Calculated properties

* WZr3Se4Te4 (P3m1): r2SCAN meta-GGA electronic density of states near the Fermi level (within about 0.4 eV) 0.413 states/eV per atom
* K2NaI3 (No. 139): DFT-LDA volume 36.4 Å³/atom
* SnSi4Ge5 (No. 160): DFT (PBEsol) (remark: without LO-TO splitting) highest phonon wavenumber at q = 0 (without LO–TO splitting) 394 cm^-1
* WZr2Si2 (No. 127): r2SCAN meta-GGA calculated bandgap energy 0.00 eV
* GeSi9C2 (No. 25): rev-vdW-DF2 (remark: doubtful: it includes the strain energy of another functional's geometry) enthalpy of formation 0.21 eV per atom
* ZnRh2Mg (No. 225): WC volume 14.0 Å³/atom
* HfSnO3 (No. 160): BLYP c13 59.13 GPa, c33 155.6 GPa, c44 34.14 GPa, Poisson's ratio ν_H in the Hill approximation 0.308, isotropic aggregate V_P 4.829 km s⁻¹, speed of sound (shear waves, polycrystal) 2.542 km s⁻¹
* MgIn2Se4 (I-42m), +0.8% biaxial strain in the (110) plane: HSE06 hybrid DFT a-axis length 5.835 Å, c lattice constant 12.04 Å, ρ_calc 4.618 g cm⁻³, mean nearest-neighbour distance 2.598 Å, shortest Mg–neighbor distance in the first coordination shell 2.594 Å, distance from magnesium to the furthest atom in its first coordination sphere 2.596 Å
* half-Heusler HfRhSb (F-43m): DD-PBE0 calculated bandgap energy 1.41 eV
* Ca2SF2 (No. 164), +3% shear strain between [0001] and [1-100]: DFT (PBEsol) (remark: without LO-TO splitting) highest phonon wavenumber at q = 0 (without LO–TO splitting) 327 cm^-1
* PtRhRuV (No. 47): HSE06 hybrid DFT electronic density of states near the Fermi level (within about 0.2 eV) 0.363 states/eV per atom, average Fermi velocity 6.571 10⁵ m/s
* ScN (R3m): DFT (PBEsol) static relative permittivity 13.3; vs lab value: ScN (Fm-3m): static permittivity = 29.5 (film, spectroscopic ellipsometry)